DFT results

| crystal | symmetry | system | functional | remark | result | lab value |
|---|---|---|---|---|---|---|
| rhombohedral Ca2Al3GaB4O14 | R3 | - | DFT-PBEsol | - | formation energy from the elements -2.77 eV per atom | - |
| monoclinic C10H4Cl2N4Se4 | P2_1/c | - | B3PW91 | - | calculated smallest direct gap 2.597 eV | - |
| rhombohedral NaSn2As2 | R-3m | uniaxial [1-100] strain of +1.5%, laterally clamped | rev-vdW-DF2 | - | calculated band gap Eg 0.00 eV | unstrained NaSn2As2 (R-3m): band gap = 0 eV (metallic, no gap) |
| trigonal Rh3Pt2Ni | P3m1 | - | optB86b-vdW | not the ground state; doubtful: it includes the strain energy of another functional's geometry | formation energy from the elements 0.06 eV per atom | - |
| BaNiF6 | R-3m | - | DFT (LDA) | - | atomic volume 12.5 Å³/atom | - |
| monoclinic NiVO4 | P2/c | under an applied pressure of 6 GPa | DFT-HSE06 | - | magnetic moment 0.17 μB/atom | - |
| orthorhombic TaTiMn4B2 | Amm2 | uniaxial [100] strain of +2.4%, laterally clamped | SOGGA | - | magnetic moment 0.16 μB/atom | - |
| YHfGe | P4/nmm | on the lattice of YTiGe | MACE-MPA-0 (machine-learned potential) | - | incompressibility 122 GPa | - |
| monoclinic VSi2C3 | Cm | - | r²SCAN+rVV10 | doubtful: it includes the strain energy of another functional's geometry | energy measured from that of the Cmc21 ordering with an unlike-pair fraction of 44% 14.23 meV/atom | - |
| tetragonal FePt4PdAs | P4/mmm | - | DFT-PBEsol | - | magnetic moment 0.00 μB/atom | - |
| monoclinic CoNiCu4Al4 | Cm | - | DFT-r2SCAN | - | atomic volume 12.9 Å³/atom | - |
| monoclinic CrWRh10 | Cm | - | PET-OMat-S (machine-learned potential) | without LO-TO splitting | highest phonon wavenumber at q = 0 (without LO–TO splitting) 262 cm⁻¹ | - |
| SrCaSe4 | Imma | - | DFT-PBEsol | - | atomic volume 27.4 Å³/atom | - |
| rhombohedral NiB2SiO6 | R-3 | - | CHGNet 0.3.0 (machine-learned potential) | - | atomic volume 8.4 Å³/atom | - |
| monoclinic CaSeO3 | P2_1/c | ε_biax = +0.75% in the (010) plane | DFT-r2SCAN | - | largest O–ligand distance in the first coordination shell 1.725 Å; lattice strain Δd/d0 of the (010) planes -0.325 % | - |
| trigonal La9Rh2Sn3 | P-3m1 | - | PET-OMat-S (machine-learned potential) | - | atomic volume 32.8 Å³/atom | - |